DFT results

Ba₂RhTaO₆ (No. 225) by r2SCAN meta-GGA -> calculated energy band gap 1.49 eV
PbTe (No. 194), -0.8% axial strain in the [112̄0] direction by HSE06 hybrid DFT -> calculated energy band gap 0.45 eV [measured: unstrained PbTe (phase not stated): band gap 0.31 eV (300 K, at L point)]
rock-salt BaO (Fm-3m), +2.4% biaxial strain in the (001) plane, other dimensions held by DSH -> calculated energy band gap 4.71 eV [measured: unstrained BaO (rocksalt, Fm-3m): band gap 4.0 eV]
SiGe₇ (No. 156) by r2SCAN meta-GGA -> calculated energy band gap 0.37 eV
HfZrTi2Ta4Ge4 (Amm2), at 16 GPa by BEEF-vdW -> calculated energy band gap 0.00 eV
Sr3MgO (Pm-3m) by r2SCAN+D3(BJ) -> calculated energy band gap 0.00 eV
stibnite Sb2S3 (Pnma), +3% biaxial strain in the (001) plane by HSE06+D3(BJ) -> calculated energy band gap 1.69 eV [measured: unstrained Sb2S3 (Pnma): band gap 1.78 eV (298 K, direct)]
BaAl₂O₄ (No. 5), -2.4% axial strain in the [001] direction by optB88-vdW -> calculated energy band gap 4.28 eV [measured: unstrained BaAl2O4 (P63): band gap 5.8 eV (approximate)]
BaPdTe (No. 216) by WC -> calculated energy band gap 0.51 eV
MoO3 (P63), +1.2% biaxial strain in the (10-10) plane by HSE06 hybrid DFT -> calculated energy band gap 3.55 eV [measured: unstrained MoO3 (Pnma): optical gap 3.05 eV]
NiB₄ (No. 166), +1% equibiaxial strain in (0001) by r2SCAN meta-GGA -> calculated energy band gap 0.00 eV
CoMn (Pm-3m) by vdW-DF -> calculated energy band gap 0.00 eV
Cs2RbAsF6 (Fm-3m) by HSE12s+SOC -> calculated energy band gap 5.85 eV
Na2Bi2O2SSe (P4mm), +1.5% uniaxial strain along [001] by BLYP -> calculated energy band gap 0.78 eV
TaNbMo8 (Cmmm), -1% biaxial strain in the (001) plane by HSE06 hybrid DFT -> calculated energy band gap 0.00 eV
Co₂RhNi₃Mg₆ (No. 71), +1% equibiaxial strain in (001) by HSE06 hybrid DFT -> calculated energy band gap 0.00 eV
Pb₂HfZrO₆ (No. 1), pressure: 6 GPa by HLE16 -> calculated energy band gap 3.71 eV
CsLiZnO₂ (No. 156) by B1WC -> calculated energy band gap 3.21 eV
ZrPdIn₅ (No. 123) by DFT-LDA -> calculated energy band gap 0.00 eV
α-LiFeO2-type LiInO₂ by BLYP -> calculated energy band gap 1.54 eV [measured: optical gap 4.0 eV (from a Tauc plot, at an unstated temperature, by diffuse reflectance, on a powder)]
Rh₂CuTi₃ (No. 65) by HSE06 hybrid DFT -> calculated energy band gap 0.00 eV
Rh₂PdZn₃ (No. 123), +1% equibiaxial strain in (100) by vdW-DF2 -> calculated energy band gap 0.00 eV
Sc₃GaO₆ (No. 148) by HLE16 -> calculated energy band gap 4.59 eV
K₂PI₅ (No. 107) by mBEEF -> calculated energy band gap 2.13 eV
Sr₂CaPbTe₄ (No. 10), +1.5% axial strain in the [001] direction by RS-DDH -> calculated energy band gap 2.87 eV
CuAg (I41/amd) by HSE12s -> calculated energy band gap 0.00 eV
Ti₆RhTe₂ (No. 189) by SCAN -> calculated energy band gap 0.00 eV
CoZn₅ (No. 155) by DFT-LDA -> calculated energy band gap 0.00 eV
Ti₄WRu₃ (No. 139) by HSE06 hybrid DFT -> calculated energy band gap 0.00 eV
ScRhCu₄ (No. 216), at the lattice parameters of TiRhCu₄ by HSE06 hybrid DFT -> calculated energy band gap 0.00 eV
Cs₂RbKH₄ (No. 65) by HSE06 hybrid DFT -> calculated energy band gap 3.05 eV
TiPd₄ (No. 87) by HSE06 hybrid DFT -> calculated energy band gap 0.00 eV